{"formula": "Pb2HgSeTe2", "sg": "P3m1", "xc": "DFT (PBEsol)", "volume [Å³ per atom]": 39}
{"formula": "ordered Mg0.875Zn0.125O", "sg": "P2/m", "case": "+3% biaxial strain in the (010) plane", "xc": "rigid-ion Morse (force field)", "volume [Å³ per atom]": 10}
{"formula": "In2GaAlO4", "sg": "P-3m1", "xc": "DFT (PBEsol)", "remark": "doubtful", "shear modulus (Hill average) [GPa]": 85.08, "Young's modulus (Hill average) [GPa]": 214.5, "elastic constant C11 [GPa]": 283.0, "elastic constant C12 [GPa]": 84.29, "elastic constant C13 [GPa]": 51.15, "elastic constant C33 [GPa]": 413.7}
{"formula": "Li2TaSbO6", "sg": "R-3", "xc": "r2SCAN+rVV10", "calculated band gap [eV]": 3.4}
{"formula": "ordered Hf0.5Ti0.5Se2", "sg": "P-3m1", "xc": "DFT (LDA)", "density of states within about 0.2 eV of the Fermi level [states/eV per atom]": 0.220}
{"formula": "GeSi2N4", "sg": "P2_1/m", "case": "-3% biaxial strain in the (001) plane", "xc": "DFT (PBEsol)", "longest distance from Si to its first shell of neighbours [Å]": 1.738, "strain normal to the (001) plane [%]": 2.322}
{"formula": "CoAl2O4 spinel", "case": "-3.6% uniaxial strain along [110]", "xc": "optB88-vdW", "largest spin moment on one atom [μB]": 2.526, "experiment": "unstrained CoAl2O4 (spinel, Fd-3m): ordered moment 2.4 μB (powder, for Co, 1.6 K, zero-field 59Co NMR with measured hyperfine coupling)"}
{"formula": "Sr2BiNbO6", "sg": "P4/mmm", "xc": "DFT (LDA)", "remark": "doubtful: it includes the strain energy of another functional's geometry", "formation energy [eV per atom]": -2.6}